Calculated properties

When Nd₂BiN₂ (#139) is calculated with r2SCAN+rVV10 (remark: 4f moments left out), the largest atomic moment is 0.58 μB, the magnetisation is 0.18 T, the size of the spin polarisation at Fermi level is 56 % and the lead of parallel spins over the best other order is 5 meV per magnetic atom.
We ran DFT (r2SCAN) on Mn₅Fe₃Si₁₆ (#8) and found that its largest atomic moment is 1.50 μB and its lead of parallel spins over the best other order is -45 meV per magnetic atom.
When orthorhombic BiCrO₃ is calculated with r2SCAN+U, the largest atomic moment is 2.41 μB, the magnetisation is 0.00 T and the lead of parallel spins over the best other order is -30 meV per magnetic atom. When BiCrO3 (C2/c) is measured, the saturation moment per atom is 0.01 μB (in a saturating field, approximate weak net moment of antiferromagnet, below 120 K). When BiCrO3 (monoclinic distorted perovskite, C2/c) is measured, the ordered moment is 2.55 μB (powder, for Cr, neutron diffraction).
We ran r2SCAN+rVV10 on LiZnTiWO₆ (#146) and found that its largest atomic moment is 0.30 μB, its magnetisation is 0.11 T and its lead of parallel spins over the best other order is 4 meV per magnetic atom.
We ran r2SCAN+U on CaCu₃O₄ (#223) and found that its largest atomic moment is 0.59 μB, its magnetisation is 0.00 T and its lead of parallel spins over the best other order is -73.8 meV per magnetic atom.
When MnFeGe₂ (#4) is calculated with DFT (r2SCAN), the largest atomic moment is 2.97 μB, the magnetisation is 1.01 T, the size of the spin polarisation at Fermi level is 3 % and the lead of parallel spins over the best other order is 9 meV per magnetic atom.
We ran r2SCAN+U on CaCoRh2O5 (Cmcm) (remark: the magnetic order is undecided) and found that its largest atomic moment is 2.52 μB, its magnetisation is 0.00 T and its lead of parallel spins over the best other order is 0.0 meV per magnetic atom.
We ran r2SCAN+rVV10 on Fe₂AlGe₂ (#156) and found that its largest atomic moment is 2.16 μB, its magnetisation is 0.00 T, its size of the spin polarisation at Fermi level is 0.00 % and its lead of parallel spins over the best other order is -93 meV per magnetic atom.
We ran r2SCAN+U on Mn2TiO6 (P1) (remark: the magnetic order is undecided) and found that its largest atomic moment is 2.64 μB, its magnetisation is 0.51 T and its lead of parallel spins over the best other order is -7.1 meV per magnetic atom.
We ran r2SCAN+U on FeTi₂NbO₈ (#12) and found that its largest atomic moment is 4.02 μB, its magnetisation is 0.00 T and its lead of parallel spins over the best other order is -8 meV per magnetic atom.
When Ge₃O₄(AsO₄) (#81) is calculated with DFT (r2SCAN), the largest atomic moment is 0.11 μB, the magnetisation is 0.00 T and the lead of parallel spins over the best other order is -7 meV per magnetic atom.
We ran DFT (r2SCAN) on Cu5Zn3FeS9 (P31m) and found that its largest atomic moment is 3.41 μB, its magnetisation is 0.13 T, its size of the spin polarisation at Fermi level is 20 % and its lead of parallel spins over the best other order is 6 meV per magnetic atom.